Crystal & Symmetry & System & Functional & Remark & Result & measured \\
\hline
Sb & P63/mmc, No. 194 & - & GGA-PBE & doubtful: it includes the strain energy of another functional's geometry & E − E(Pm-3m) 87.26 meV atom⁻¹ & - \\
Cu2Ni3SbO8 & R-3m & - & GGA-PBEsol & - & average DOS within approximately ±0.4 eV of the Fermi level 0.488 states/eV per atom; degree of spin polarisation around EF 71.63 %; maximum spin magnetic moment on a single atom 0.869 Bohr magnetons & - \\
Mn2OS & P21/m, No. 11 & - & GGA-PBEsol & - & lattice parameter along the a axis 5.680 Å; lattice constant b 3.258 Å; c lattice constant 6.298 Å; ρ 4.978 g/cm^3; avg. NN distance rNN 2.159 Å; cell angle beta (conventional cell) 115.3 ° & - \\
ZrPtAs2Cl2 & P2/m, No. 10 & at 4.5 GPa & PBE+D3(BJ) & - & average DOS within approximately ±0.2 eV of the Fermi level 0.341 states/eV per atom & - \\
Ir2Pd & I4/mmm, No. 139 & -1.5% uniaxial strain along [001] & GGA-PBE & - & mean transverse normal strain 0.489 % & - \\
Be2YNbSi2 & P-3m1, No. 164 & -2% biaxial strain in the (0001) plane & GGA-PBEsol & - & average DOS within approximately ±0.2 eV of the Fermi level 0.201 states/eV per atom; E_strain 11.88 meV atom⁻¹; mean biaxial stress (tension positive) -6.454 GPa & - \\
δ-WN & P-6m2 & -0.75% biaxial strain in the (0001) plane & AM05 & - & cell volume per atom 10 A^3/atom & unstrained WN (P-6m2): volume = 10.23 Å³/atom (diffraction) \\
Hf2Ti2AlN3 & P-3m1, No. 164 & at 4 GPa & GGA-PBEsol & - & average DOS within approximately ±0.4 eV of the Fermi level 0.281 states/eV per atom & - \\
shandite Co3Sn2S2 & - & -3% biaxial strain in the (11-20) plane, other dimensions held & DFT-LDA & - & magnetization M 0.1 μ_B/atom & unstrained Co3Sn2S2 (shandite, R-3m): saturation moment per atom = 0.124 μB (single crystal) \\
Ti2NBr & P-6m2, No. 187 & - & PET-OMat-S (machine-learned potential) & - & lowest zone-center optical phonon frequency (negative if imaginary) 173.5 1/cm & - \\
InMnBr3 & R3m, No. 160 & - & HSEsol & not the ground state & magnetization M 1.0 μ_B/atom & - \\
Cu2HgSnS4 & I-4, No. 82 & - & GGA-PBE & - & cell volume per atom 22 A^3/atom & - \\
ReO3 & P6322, No. 182 & -3% biaxial strain in the (0001) plane & GGA-PBEsol & without LO-TO splitting & highest Γ-point phonon frequency 945 1/cm & - \\
ThNi2 & Fd-3m, No. 227 & on the lattice of ThIr2 & DFT-LDA & - & magnetization M 0.0 μ_B/atom & - \\
AlNbC2 & P63mc & - & optB88-vdW & doubtful & hole effective mass mh* harmonically averaged over directions 0.332 mₑ & - \\
ScPb2NbO6 & P4/mmm & - & optB86b-vdW & doubtful: it includes the strain energy of another functional's geometry & E_form -2.5 eV per atom & - \\